DFT-PBEsol run on kotulskite (palladium monotelluride) [#194], under biaxial strain of +1.5% in the (0001) plane finished: density of states within about 0.2 eV of the Fermi level = 0.508 states/eV per atom, mean Fermi velocity = 6.011 10⁵ m/s, Drude plasma energy (mean over directions) = 6.064 eV, Drude plasma energy (in the basal plane) = 5.599 eV, Drude plasma energy (along c) = 6.900 eV, resistivity times mean free path, ρλ (mean over directions) = 9.436 10⁻¹⁶ Ω m²
DFT-PBEsol run on trigonal NaGe2 [#164] finished: density of states within about 0.2 eV of the Fermi level = 0.453 states/eV per atom, mean Fermi velocity = 5.094 10⁵ m/s, shear modulus (Hill average) = 17.10 GPa, Young's modulus (Hill average) = 43.87 GPa, elastic constant C11 = 95.58 GPa, elastic constant C12 = 28.03 GPa
DFT (r2SCAN) run on AlMoC2 [P-6m2], on the lattice of AlNbC2 finished: density of states within about 0.2 eV of the Fermi level = 0.263 states/eV per atom, mean Fermi velocity = 7.116 10⁵ m/s
DFT (LDA) run on tetragonal TiAg3 [#123] finished: density of states within about 0.2 eV of the Fermi level = 0.836 states/eV per atom, mean Fermi velocity = 3.710 10⁵ m/s
DFT-PBE run on fcc copper finished: density of states within about 0.2 eV of the Fermi level = 0.307 states/eV per atom, mean Fermi velocity = 10.78 10⁵ m/s, Drude plasma energy (mean over directions) = 8.894 eV, resistivity times mean free path, ρλ (mean over directions) = 6.739 10⁻¹⁶ Ω m²; vs experimental value: plasma energy 9.3 eV (optical constants)
DFT-PBEsol run on trigonal AgCuGe2 [#164], same cell size and shape as AgCuSn2 finished: density of states within about 0.2 eV of the Fermi level = 0.391 states/eV per atom, mean Fermi velocity = 8.133 10⁵ m/s, Drude plasma energy (mean over directions) = 6.311 eV, Drude plasma energy (in the basal plane) = 6.999 eV, Drude plasma energy (along c) = 4.639 eV, resistivity times mean free path, ρλ (mean over directions) = 11.27 10⁻¹⁶ Ω m²
DFT (r2SCAN) run on hexagonal YAuSn [#186], same cell size and shape as YAuGe finished: density of states within about 0.2 eV of the Fermi level = 0.124 states/eV per atom
DFT (r2SCAN) run on α-tungsten carbide finished: density of states within about 0.2 eV of the Fermi level = 0.131 states/eV per atom
DFT-PBEsol run on 4H-elemental silver, under 2.5 GPa pressure finished: density of states within about 0.2 eV of the Fermi level = 0.271 states/eV per atom, mean Fermi velocity = 13.56 10⁵ m/s, Drude plasma energy (mean over directions) = 9.005 eV, Drude plasma energy (in the basal plane) = 8.971 eV, Drude plasma energy (along c) = 9.073 eV, resistivity times mean free path, ρλ (mean over directions) = 8.456 10⁻¹⁶ Ω m²; vs experimental value: Ag (Fm-3m) at ambient pressure: plasma energy 9.1 eV (Drude model parameter), plasma energy 9.2 eV (optical constants)
WC run on trigonal AgCuSb2 [#164] finished: density of states within about 0.2 eV of the Fermi level = 0.430 states/eV per atom, mean Fermi velocity = 7.706 10⁵ m/s
AM05 run on cubic rhenium trioxide [#221], under biaxial strain of -3% in the (111) plane (remark: doubtful) finished: density of states within about 0.2 eV of the Fermi level = 0.208 states/eV per atom
DFT-PBE run on rhombohedral TiSiC2 [#160] finished: density of states within about 0.2 eV of the Fermi level = 0.255 states/eV per atom, mean Fermi velocity = 1.799 10⁵ m/s
DFT (LDA) run on hexagonal Ta2VN3 [#187] finished: density of states within about 0.2 eV of the Fermi level = 0.097 states/eV per atom
DFT (r2SCAN) run on Na [Fm-3m] finished: density of states within about 0.2 eV of the Fermi level = 0.447 states/eV per atom, mean Fermi velocity = 11.08 10⁵ m/s, Drude plasma energy (mean over directions) = 6.109 eV, resistivity times mean free path, ρλ (mean over directions) = 14.31 10⁻¹⁶ Ω m², energy relative to the bcc structure = -4.02 meV/atom; vs experimental value: Na (bcc, Im-3m): plasma energy 5.71 eV (optical)
DFT (LDA) run on AuCu3-type ScPd3 finished: density of states within about 0.2 eV of the Fermi level = 0.661 states/eV per atom, mean Fermi velocity = 3.711 10⁵ m/s
DFT-PBEsol run on fcc Ir [Fm-3m] finished: density of states within about 0.2 eV of the Fermi level = 0.909 states/eV per atom, mean Fermi velocity = 7.924 10⁵ m/s, shear modulus (Hill average) = 245.8 GPa, Young's modulus (Hill average) = 608.4 GPa, elastic constant C11 = 648.2 GPa, elastic constant C12 = 255.9 GPa; vs experimental value: shear modulus 210 GPa (fcc, 298 K, annealed), Young's modulus 515 GPa (fcc), C11 609 GPa, C12 242 GPa (fcc, 298 K)
DFT (LDA) run on tetragonal CaNi2Ge2 [#139], same cell size and shape as CaPd2Ge2 finished: density of states within about 0.2 eV of the Fermi level = 0.586 states/eV per atom
DFT-PBEsol run on hexagonal ruthenium aluminide [#187] finished: density of states within about 0.2 eV of the Fermi level = 0.554 states/eV per atom, mean Fermi velocity = 6.027 10⁵ m/s, Drude plasma energy (mean over directions) = 7.240 eV, Drude plasma energy (in the basal plane) = 5.198 eV, Drude plasma energy (along c) = 10.16 eV, resistivity times mean free path, ρλ (mean over directions) = 7.843 10⁻¹⁶ Ω m²
DFT-PBEsol run on TiTaSi2 [P4/mmm] finished: density of states within about 0.2 eV of the Fermi level = 0.584 states/eV per atom, mean Fermi velocity = 4.160 10⁵ m/s, shear modulus (Hill average) = 49.67 GPa, Young's modulus (Hill average) = 133.9 GPa, elastic constant C11 = 215.4 GPa, elastic constant C12 = 178.6 GPa
PW91 run on hexagonal titanium monoxide [#187] (remark: doubtful) finished: density of states within about 0.2 eV of the Fermi level = 0.034 states/eV per atom
rev-vdW-DF2 run on rhombohedral Au5Sn [#155], uniaxially strained by +0.8% along [0001] finished: density of states within about 0.2 eV of the Fermi level = 0.252 states/eV per atom
WC run on Heusler TiRu2Al [#225] (remark: doubtful: the average over energy may be far from the value at the Fermi level itself, and can even change the other way) finished: density of states within about 0.2 eV of the Fermi level = 0.908 states/eV per atom
WC run on LuH2 [Fm-3m], on the lattice of ScH2 finished: density of states within about 0.2 eV of the Fermi level = 0.174 states/eV per atom, mean Fermi velocity = 7.557 10⁵ m/s
DFT (LDA) run on NbSiAs [P4/nmm] finished: density of states within about 0.2 eV of the Fermi level = 0.201 states/eV per atom
LAK run on tetragonal titanium dihydride [#139], same cell size and shape as ZrH2 finished: density of states within about 0.2 eV of the Fermi level = 0.388 states/eV per atom, mean Fermi velocity = 2.420 10⁵ m/s
PBE+SOC run on NaCl-type scandium antimonide, under 3 GPa pressure finished: density of states within about 0.2 eV of the Fermi level = 0.184 states/eV per atom, mean Fermi velocity = 7.053 10⁵ m/s
vdW-DF2 run on tetragonal NbW3 [#123] finished: density of states within about 0.2 eV of the Fermi level = 0.417 states/eV per atom, mean Fermi velocity = 7.382 10⁵ m/s
DFT-PBEsol run on tetragonal RuAl2 [#123] finished: density of states within about 0.2 eV of the Fermi level = 0.366 states/eV per atom, mean Fermi velocity = 8.184 10⁵ m/s, Drude plasma energy (mean over directions) = 6.457 eV, Drude plasma energy (in the basal plane) = 6.918 eV, Drude plasma energy (along c) = 5.420 eV, resistivity times mean free path, ρλ (mean over directions) = 10.21 10⁻¹⁶ Ω m²
DFT (r2SCAN) run on tetragonal indium [#139], under biaxial strain of +1% in the (001) plane finished: density of states within about 0.2 eV of the Fermi level = 0.440 states/eV per atom, mean Fermi velocity = 15.65 10⁵ m/s, Drude plasma energy (mean over directions) = 10.83 eV, Drude plasma energy (in the basal plane) = 11.04 eV, Drude plasma energy (along c) = 10.39 eV, resistivity times mean free path, ρλ (mean over directions) = 7.053 10⁻¹⁶ Ω m²; vs experimental value: unstrained In (I4/mmm): plasma energy 10.9 eV (unrestricted Drude plus two-Lorentz fit)
DFT (r2SCAN) run on D022 niobium trialuminide, uniaxially strained by +2% along [110] finished: density of states within about 0.2 eV of the Fermi level = 0.117 states/eV per atom, Drude plasma energy (mean over directions) = 1.534 eV, resistivity times mean free path, ρλ (mean over directions) = 79.22 10⁻¹⁶ Ω m², energy relative to the unstrained cell = 5.961 meV/atom, uniaxial stress, positive in tension = 5.899 GPa
DFT (r2SCAN) run on tetragonal yttrium nickel borocarbide [#139], -3% biaxial strain parallel to (001), zero out-of-plane strain finished: density of states within about 0.2 eV of the Fermi level = 0.462 states/eV per atom, Drude plasma energy (mean over directions) = 4.905 eV, Drude plasma energy (in the basal plane) = 4.956 eV, Drude plasma energy (along c) = 4.801 eV, resistivity times mean free path, ρλ (mean over directions) = 9.480 10⁻¹⁶ Ω m², resistivity times mean free path, ρλ (in the basal plane) = 9.532 10⁻¹⁶ Ω m²; vs experimental value: unstrained YNi2B2C (I4/mmm): plasma energy 4.25 eV (by reflectance and electron energy loss)
DFT (r2SCAN) run on trigonal PbGaSnH [#156] (remark: doubtful) finished: density of states within about 0.2 eV of the Fermi level = 0.176 states/eV per atom